Simulation summary

When ClOSb [C2/m, No. 12] is calculated with r²SCAN, the E_form is -1.28 eV/atom. Measurements on ClOSb (P21/c) find a formation enthalpy of -374 kJ/mol (single crystal, 298 K).

When alpha-ThC2 [C2/c] is calculated with r²SCAN, the E_form is -0.39 eV/atom. In the lab, it shows a formation enthalpy of -117.2 kJ/mol (monoclinic, 298 K).

When Br4Hg2O5Sb4 [P2_1/c, No. 14] is calculated with r²SCAN, the E_form is -1.05 eV/atom.

We ran r2SCAN+rVV10 on LiLaSnSe4 [Ama2] and found that its E_form is -1.33 eV/atom.

We ran r2SCAN+rVV10 on NbNiTe5 [Cmcm, No. 63] and found that its E_form is -0.38 eV/atom.

When LiPbSb [P4_2/mmc, No. 131] is calculated with r²SCAN, the E_form is -0.27 eV/atom.

We ran r2SCAN+rVV10 on Al2B10Mo3 [R-3m, No. 166] and found that its E_form is -0.24 eV/atom.

We ran r²SCAN on BaGa2O8Si2 [C2/c, No. 15] and found that its E_form is -2.78 eV/atom.

We ran r²SCAN on GaGePt [P4/nmm, No. 129] and found that its E_form is -0.47 eV/atom.

We ran r2SCAN+U on CoO3Ti [R-3, No. 148] and found that its E_form is -2.51 eV/atom. Experiment gives it a formation enthalpy of -1208 kJ/mol (298 K, Kubaschewski's thermochemical tables).

We ran r2SCAN+rVV10 on TlF [P-43m] and found that its E_form is -1.85 eV/atom. Measurements on TlF (Pbcm) find a formation enthalpy of -325 kJ/mol, or -1.68 eV/atom (298 K).

When DyHg2Pm [Fm-3m, No. 225] is calculated with r²SCAN, the E_form is -0.58 eV/atom.

When As7Cu3Ge4 [C2, No. 5] is calculated with r²SCAN, the E_form is -0.04 eV/atom.

We ran r2SCAN+rVV10 on PbGeTe2 [R-3m] and found that its E_form is -0.23 eV/atom.

When Cl4HfOZr3 [R3m, No. 160] is calculated with r2SCAN+rVV10, the E_form is -2.00 eV/atom.

We ran r2SCAN+rVV10 on NSbTh [P4/nmm, No. 129] and found that its E_form is -1.49 eV/atom.

When Tl2CaO4 [Cmc21] (no spin) is calculated with r²SCAN, the E_form is -1.49 eV/atom.

When Cd6Tm2Zn [P6/mmm, No. 191] is calculated with r²SCAN, the E_form is -0.23 eV/atom.

When La2Ru3Sn [R-3m, No. 166] is calculated with PBEsol, the E_form is -0.24 eV/atom.

When SiTh [Fm-3m, No. 225] is calculated with r²SCAN, the E_form is -0.71 eV/atom. When SiTh (orthorhombic, Pnma) is measured, the formation enthalpy is -128 kJ/mol, or -0.6633 eV/atom (298 K).

When LaO9W3 [P-3m1, No. 164] is calculated with r²SCAN, the E_form is -2.59 eV/atom.

We ran r2SCAN+rVV10 on LaRh [Pm-3m, No. 221] and found that its E_form is -0.65 eV/atom. Measurements on LaRh (Cmcm) find a formation enthalpy of -0.584 eV/atom (298 K, high temperature calorimetry).

We ran r²SCAN on Ga2Mg2O5 [P2_1, No. 4] and found that its E_form is -2.41 eV/atom.

We ran r2SCAN+rVV10 on GaH6NaSr [P-31c, No. 163] and found that its E_form is -0.19 eV/atom.